Computed values

Ag5SbS4 (Cmc21), +2% biaxial strain in the (010) plane, other dimensions held by DFT-PBEsol => mean distance to the nearest neighbour 2.482 Å, shortest distance from S to its first shell of neighbours 2.458 Å, longest distance from S to its first shell of neighbours 3.007 Å
orthorhombic CdSn5O6 (Pmm2) by PBE+D3(BJ) => lattice constant a 3.847 Å, lattice constant b 11.43 Å, lattice constant c 4.672 Å, density 6.481 g/cm³, mean distance to the nearest neighbour 2.196 Å, shortest distance from O to its first shell of neighbours 2.161 Å
tetragonal TaNbSe8 (P422) by PET-MAD-S 1.6 (machine-learned potential) => bulk modulus 44 GPa
wurtzite-stannite MgCu2SiSe4, ε = -4.5% along [100], all other strain components zero by DFT-PBEsol => calculated smallest direct gap 1.006 eV
tetragonal SiO2 (I41/amd) by PBE+D3(BJ) (remark: doubtful: it includes the strain energy of another functional's geometry) => energy relative to the P3221 structure 49.61 meV/atom
rhombohedral ScMnNi4In2 (R-3m), under biaxial strain of +1.5% in the (0001) plane by DFT-PBE => net magnetic moment 0.54 μB per atom
Ga5PAs4 (I-4m2) by PET-MAD-S 1.6 (machine-learned potential) => formation energy -0.45 eV per atom
β-Ti, pressure: 20 GPa by DFT-PBE => lattice constant a 3.098 Å, density 5.346 g/cm³, mean distance to the nearest neighbour 2.683 Å, shortest distance from Ti to its first shell of neighbours 2.683 Å, longest distance from Ti to its first shell of neighbours 2.683 Å, change in volume -13.75 % [measured: Ti (β (bcc), Im-3m) at ambient pressure: a = 3.307 Å (above 900 °C); Ti (β, bcc, Im-3m) at ambient pressure: density 4.4 g/cm³ (high-temperature phase)]
Mo2GaC MAX phase (P63/mmc), under biaxial strain of +2.4% in the (0001) plane by DFT (r2SCAN) => density of states within about 0.2 eV of the Fermi level 0.532 states/eV per atom
h-WO3 (P6/mmm), -1% [11-20] uniaxial strain by HSE06@PBE => calculated smallest direct gap 2.913 eV [measured: unstrained WO3 (P21/c): smallest direct gap 3.5 eV (direct optical gap, photoelectrochemical)]
InN (F-43m), +1.5% uniaxial strain along [110] by DFT-PBEsol => calculated band gap 0.00 eV [measured: unstrained InN (zincblende, F-43m): band gap 0.61 eV (direct)]
C, sheet, +1.6% biaxial strain in its plane by SCC-DFTB+LJ (tight binding) => energy relative to the unstrained cell 22.35 meV/atom, mean in-plane stress, positive in tension 8.101 N/m
hexagonal BaZnCO3F2 (P63/m), under biaxial strain of -3% in the (10-10) plane by DFT-PBEsol => volume 12.0 Å³ per atom [measured: unstrained BaZnCO3F2 (P63/m): volume 12.56 Å³/atom (diffraction)]
VNbS4, 2D slab, uniaxial strain of -2% parallel to the shortest primitive vector by DFT-PBE => density of states within about 0.2 eV of the Fermi level 0.442 states/eV per atom, spin polarisation near the Fermi level -20.66 %, largest spin moment on one atom 0.991 μB, energy relative to the unstrained cell 3.692 meV/atom, uniaxial stress, positive in tension -1.863 N/m
tetragonal CoNi (P4/mmm), under biaxial strain of +1.5% in the (001) plane by DFT-PBEsol => density of states within about 0.2 eV of the Fermi level 1.194 states/eV per atom, spin polarisation near the Fermi level -72.92 %, largest spin moment on one atom 1.652 μB, energy relative to the unstrained cell 4.007 meV/atom, mean in-plane stress, positive in tension 4.208 GPa [measured: unstrained CoNi (Fm-3m): ordered moment 1.8 μB (for Co, neutron diffraction)]
Ti2Ga (P63/mmc) by DFT (r2SCAN) => density of states within about 0.2 eV of the Fermi level 1.065 states/eV per atom